According to HSE06@PBE, an ultrathin sheet of Sn<sub>3</sub>S<sub>2</sub>Se<sub>4</sub> [C2/m] (number of layers: 2) has a calculated energy band gap of 1.50 eV.
At the DFT-r2SCAN level, Sn<sub>8</sub>AuNi [C222] shows a density of states N(E) averaged over approximately E<sub>F</sub> ± 0.2 eV of 0.367 states/eV per atom.
At the DFT-r2SCAN level, ordered CdS<sub>0.5</sub>Te<sub>0.5</sub> [P3m1] (remark: doubtful: it includes the strain energy of another functional's geometry) shows a heat of formation of -0.64 eV/atom.
According to LAK, AlInN2 [P4/mmm] (remark: doubtful: it includes the strain energy of another functional's geometry) has a mixing enthalpy with respect to Fm-3m AlN and Fm-3m InN of 346.8 meV atom⁻¹.
At the MACE-MPA-0 (machine-learned potential) level, the (100) surface plane of CoW<sub>2</sub>B<sub>2</sub> [Immm] (film 9.5 angstroms in thickness) shows a surface energy σ of 4.02 J/m^2.
According to HSE06@PBE, ZrHfSr<sub>4</sub>O<sub>8</sub> [P2/m] has a calculated energy band gap of 5.16 eV.
According to DFT-PBEsol, a (111) slab of ZnPt<sub>3</sub> (about 9 Å thick, with gallium in place of the outermost zinc) has a work function of 5.17 eV.
At the HSE06@PBE level, the (11-20) surface of BiSb [R3m] (4.5 Å film) (remark: doubtful: the step to a band edge, which was taken from another method's bands, may not hold here) shows a calculated energy band gap of 0.23 eV.
According to DFT-PBE, the (010) surface of GaAl2PAs2 [Imm2] (12.0 Å film) has a surface energy σ of 0.73 J/m^2.
At the DFT-PBEsol level, a neutral tantalum vacancy defect (VTa) in Ta<sub>2</sub>ZrC<sub>3</sub> [P-3m1] (supercell size: 24 atoms, reference: pure elements) shows a formation energy E<sub>f</sub> of 6.11 eV.
According to DFT-HSE06, a (111) slab of tin (about 8 Å thick, with silver in place of the outermost tin) has a calculated energy band gap of 0.00 eV.
At the DFT-PBEsol level, SnTlCsCl<sub>6</sub> [F-43m] shows a crystal density of 4.311 g/cm3, a mean NN distance of 2.696 Å, a lattice parameter a of 10.10 Å, a mean Tl–neighbor distance (12 nearest neighbors) of 3.572 Å and a mean Cs–neighbor distance (12 nearest neighbors) of 3.572 Å.
According to DFT-PBEsol, the neutral cadmium self-interstitial (Cd<sub>i</sub>) in Zn<sub>2</sub>CdMg<sub>2</sub>O<sub>5</sub> [Cm] (supercell size: 30 atoms, reference: pure elements) (remark: doubtful: it relaxed to a cell whose proportions differ from the given one's by over 8%) has a formation energy E<sub>f</sub> of 2.48 eV.
According to r2SCAN+rVV10, an ultrathin sheet of α-germanium selenide (number of layers: 2) has an EA of 3.54 eV. As measured, GeSe (Pnma) has an electron affinity of 4.27 eV (ionisation energy less the band gap).
According to LAK, Mg substituting for Na in O3-NaRhO2 [R-3m] (under -3% of biaxial strain in the (0001) plane, 25% Mg) has a calculated largest energy gap near the Fermi level of 1.237 eV and a calculated E<sub>LUMO</sub> − E<sub>HOMO</sub> of 1.237 eV. As measured, undoped NaRhO2 (R-3m) has a band gap of 1.8 eV (298 K, UV-vis diffuse reflectance).
According to DFT-r2SCAN, the (100) surface plane of InNi<sub>2</sub>Sc<sub>2</sub> [P4/mbm] (film 3.5 angstroms in thickness) (remark: doubtful: it includes the strain energy of another functional's geometry) has a surface energy σ of 1.55 J/m^2.
According to DFT-PBE, YSc2GaN4 [I-4m2] has an average volume per atom of 12.1 A^3/atom.
At the DFT-PBEsol level, the (100) surface plane of Ga<sub>2</sub>CdPdSr [P4/nmm] (film 4.4 angstroms in thickness) (remark: doubtful) shows a density of states N(E) averaged over approximately E<sub>F</sub> ± 0.2 eV of 0.714 states/eV per atom.
At the DFT-r2SCAN level, a neutral chromium-on-magnesium antisite (CrMg) in spinel magnesium chromite (28-site supercell) (remark: not the ground state) shows a calculated largest energy gap near the Fermi level of 0.649 eV and a calculated E<sub>LUMO</sub> − E<sub>HOMO</sub> of 0.000 eV. Experiment gives MgCr2O4 (Fd-3m) a band gap of 3.47 eV (nanostructure, UV-vis absorbance).
At the WC level, zinc telluride shows a conduction-band effective mass of 0.07 m_0. In experiments on it, the electron mass is 0.122 m_e (cubic).
According to DFT-PBE, the (010) surface plane of Sn<sub>2</sub>Sb<sub>2</sub>Se<sub>5</sub> [Cm] (film 8.9 angstroms in thickness) has a mean NN distance of 2.744 Å, a z<sub>max</sub> − z<sub>min</sub> of the slab's atomic positions of 6.177 Å and a separation of the closest pair of atoms of 2.566 Å.
According to DFT (LDA), β1-ZnPd has a density of states N(E) averaged over approximately E<sub>F</sub> ± 0.2 eV of 0.225 states/eV per atom and an average Fermi velocity of 10.50 10⁵ m/s.
At the r2SCAN+rVV10 level, an ultrathin sheet of SnTiSe<sub>4</sub> [C2/m] (number of layers: 2) shows a calculated energy band gap of 0.00 eV.
According to DFT-PBE, CaF2 [I4/mmm] (under +1% of biaxial strain in the (001) plane) has a lattice parameter a of 3.939 Å and a c lattice constant of 5.487 Å.
At the DFT-PBE level, the (010) surface of CdHgZnTe3 [Imm2] (9.2 Å film) shows a calculated energy band gap of 1.06 eV.
According to DFT-r2SCAN, W4SeS7 [R3m] has a calculated direct band gap of 1.763 eV.
According to DFT-r2SCAN, CsCl-type cesium auride has an average volume per atom of 39.2 A^3/atom. Experimentally, it has a volume of 38.60 Å³/atom (293 K, diffraction).
According to DFT-PBE, TiZrHfGeO<sub>8</sub> [I-4] has an average volume per atom of 10.8 A^3/atom.
At the HSEsol level, FeSi-type RuSi [P213] (remark: doubtful: the step to a band edge, which was taken from another method's bands, may not hold here) shows a calculated energy band gap of 0.65 eV. When RuSi (P213) is measured, the band gap is 0.26 eV (electrical transport).
At the PET-OMat-S (machine-learned potential) level, Al<sub>2</sub>Ga<sub>3</sub>PSb<sub>3</sub>As [Cm] shows an average volume per atom of 26.7 A^3/atom.
At the DFT-HSE06 level, a neutral phosphorus vacancy defect (VP) (site 2 of 2) in Li<sub>8</sub>P<sub>2</sub>BrCl [P2/m] (24-site supercell) (remark: doubtful) shows a net spin magnetisation per cell of 0.500 μ_B and a highest spin moment of any atom of 0.007 μ_B.
According to AM05, a neutral selenium vacancy defect (VSe) (site 2 of 2) in Mn<sub>6</sub>TeSe<sub>5</sub> [R32] (24-site supercell) (remark: doubtful) has a net spin magnetisation per cell of 0.126 μ_B and a highest spin moment of any atom of 4.133 μ_B.